According to DFT-r2SCAN, In2PAs (space group #156) has a calculated bandgap energy of 0.53 eV.
According to HSEsol, Cu4AgAl5 (space group P4/mmm) (+1.2% uniaxial strain along [110]) has a calculated bandgap energy of 0.00 eV.
At the GW (G₀W₀@r2SCAN) level, Ba2Bi2O7 (space group #12) shows a calculated bandgap energy of 2.99 eV.
According to HSE12s, Sr3PbCu2O6 (space group #1) (Cm ordered phase) (remark: doubtful: this method may have relaxed the cell to another structure than the given one) has a calculated bandgap energy of 1.27 eV.
According to MS-B86bl, hexagonal CdS (shear strain of +4.5% between the [0001] and [11-20] directions) has a calculated bandgap energy of 1.45 eV. Experiment gives unstrained CdS (P63mc) a band gap of 2.5 eV.
At the HISS level, Nb4W2Si3Ge (space group #8) shows a calculated bandgap energy of 0.00 eV.
At the HSEsol level, PdPbCl6 (space group R-3m) shows a calculated bandgap energy of 1.52 eV.
At the DFT-HSE06 level, Hf4MoWPb2 (space group #123) shows a calculated bandgap energy of 0.00 eV.
At the DFT-HSE06 level, Cu2Ge (space group #129) shows a calculated bandgap energy of 0.00 eV.
According to HSE03, SrNbB4 (space group #191) has a calculated bandgap energy of 0.00 eV.
At the MVS level, TiRh3B (space group #221) shows a calculated bandgap energy of 0.00 eV.
At the SCAN0 level, Cd4ZnSe5 (space group #82) (-2.4% equibiaxial strain in (001)) shows a calculated bandgap energy of 2.39 eV.
At the DFT (LDA) level, KNaAl2Ge2 (space group #99) (pressure: 6 GPa) shows a calculated bandgap energy of 0.00 eV.
At the DD-r2SCANH level, hexagonal beta-CuCNS (shear strain of +3.38% between the [0001] and [11-20] directions) shows a calculated bandgap energy of 4.12 eV. When unstrained CuCNS (P63mc) is measured, the band gap is 3.6 eV.
According to r2SCAN+D3(BJ)-ATM, C5H4N2O3Te2 (space group #2) has a calculated bandgap energy of 2.12 eV.
According to DFT-HSE06, Mn6NiBi2 (space group #189) ((10-10) plane strained biaxially by -3%, remaining dimensions unchanged) has a calculated bandgap energy of 0.00 eV.
At the DFT-PBEsol level, Pb3S2Te (space group #71) (remark: doubtful: the gap is so narrow that the bands may be crossed or inverted) shows a calculated bandgap energy of 0.08 eV.
According to DFT-r2SCAN, Ca2HgO2I2 (space group C2/m) has a calculated bandgap energy of 2.70 eV.
According to HLE17, LuGa2Al4P7 (space group #44) has a calculated bandgap energy of 1.80 eV.
At the HSE12 level, anti-Ruddlesden–Popper Ca4Bi2O (+1.5% [100] uniaxial strain) shows a calculated bandgap energy of 1.66 eV.
At the GW (G₀W₀@HSE06) level, rock salt YN (space group #225) (+0.75% [001] uniaxial strain) shows a calculated bandgap energy of 1.14 eV. Experimentally, unstrained YN (Fm-3m) has a band gap of 1.5 eV.
According to rVV10, C14H10N4Se4 (space group #2) has a calculated bandgap energy of 0.00 eV.
According to DFT-r2SCAN, ScZrRuIn (space group #99) has a calculated bandgap energy of 0.00 eV.
According to GW (G₀W₀@r2SCAN), SnS2 (space group P-6m2) has a calculated bandgap energy of 1.33 eV. In experiments on SnS2 (berndtite, P-3m1), the band gap is 2.1 eV.
At the DFT (LDA) level, Au4TeSeS6 (space group #1) (with the lattice vectors of Ag4TeSeS6) shows a calculated bandgap energy of 0.88 eV.
According to DFT-PBEsol, Sn3SeTe2 (space group I4/mmm) (at 3 GPa) has a calculated bandgap energy of 0.00 eV.
According to r2SCAN+SOC, Ru3GaGe2 (space group #187) has a calculated bandgap energy of 0.00 eV.
At the DFT-PBEsol level, NbSi7C3Ge5 (space group #160) shows a calculated bandgap energy of 0.00 eV.
At the DFT-r2SCAN level, Ta2W9Mo (space group #164) (+0.8% equibiaxial strain in (11-20)) shows a calculated bandgap energy of 0.00 eV.
At the DFT-HSE06 level, Al3Mo13 (space group #38) shows a calculated bandgap energy of 0.00 eV.
At the DFT-HSE06 level, Y2MnS4 (space group #227) (+1% [001] uniaxial strain) shows a calculated bandgap energy of 1.94 eV.
At the SOGGA level, Mn2FeCoNi2 (space group #156) (shear strain of +4.5% between the [11-20] and [1-100] directions) shows a calculated bandgap energy of 0.00 eV.